| crystal | space group | system | functional | result | lab value |
|---|---|---|---|---|---|
| rhombohedral BiTlO3 | R-3 | - | HSE06 | computed band gap Eg 1.86 eV | - |
| Ti12Co14Al33 | R3m | - | r2SCAN | formation energy from the elements -0.48 eV/atom | - |
| orthorhombic Ta6HfMg3O20 | Cmmm | - | HSE06 | total magnetic moment per atom 0.00 μB/atom | - |
| orthorhombic ZnMg2 | Ibam | - | r2SCAN | volume per atom 19.3 Å³ per atom | - |
| KLaIn2Pb2 | I4/mmm | - | r2SCAN+rVV10 | mass density 7.70 g/cm³; E_hull (compound itself excluded from the hull) 71 meV atom⁻¹; cohesive energy Ec 3.22 eV/atom; N(EF) 0.59 per eV per atom | - |
| tetragonal RhMg4LiF12 | I41md | - | HSE06 | computed band gap Eg 4.36 eV | - |
| rhombohedral Sr3NaSbO6 | R-3c | Na interstitial | r2SCAN | single-atom sodium binding energy in the host -2.74 eV; single-Na insertion potential -2.74 V; V(host + one Na atom) − V(host) 13.8 Å3; change in the cell's net magnetic moment due to a single sodium interstitial 0.96 μ_B; Na intercalation onset voltage -2.74 V | - |
| orthorhombic Y4C5 | Pbam | - | r2SCAN | formation energy from the elements -0.47 eV/atom | - |
| rhombohedral Ti4GeN3 | R-3m | - | PBEsol | volume per atom 11.0 Å³ per atom | - |
| trigonal Th25LaBa5P32 | P3m1 | - | r2SCAN | mass density 7.49 g/cm³; E_hull (compound itself excluded from the hull) 35 meV atom⁻¹; cohesive energy Ec 5.95 eV/atom; N(EF) 0.44 per eV per atom | - |
| Hf3Si4SbTe | Cmcm | - | r2SCAN | bulk modulus 110 GPa | - |
| Pb18PtZr5Ti12O54 | Pm | - | HSE06 | computed band gap Eg 3.38 eV | - |
| orthorhombic LaOS | Cmce | - | r2SCAN | volume per atom 19.6 Å³ per atom | volume = 19.43 Å³/atom (diffraction) |
| orthorhombic CaBaSiO4 | Pnma | - | HSE06 | computed smallest valence-to-conduction band separation at the same k-point 5.54 eV; computed band gap including spin-orbit coupling 5.49 eV; mass density 3.93 g/cm³; E_hull (compound itself excluded from the hull) 9 meV atom⁻¹ | - |
| orthorhombic NiCo2Li | Immm | - | r2SCAN | site magnetic moment (max.) 1.98 μ_B; magnetization 1.06 T; absolute value of the spin polarization at EF 61 %; energy by which FM order is favored over the best competing order 72 meV per magnetic atom | - |
| CaPdO2 | C2/m | - | a learned potential, on a structure that the potential relaxed and DFT didn't | volume after relaxation with a machine-learning interatomic potential instead of DFT 12.92 Å³ per atom; MLIP formation energy (MLIP-relaxed structure, no DFT relaxation) -1.915 eV/atom; MLP-predicted formation energy with respect to competing phases for a structure relaxed by the MLP only, without DFT 86 meV atom⁻¹ | - |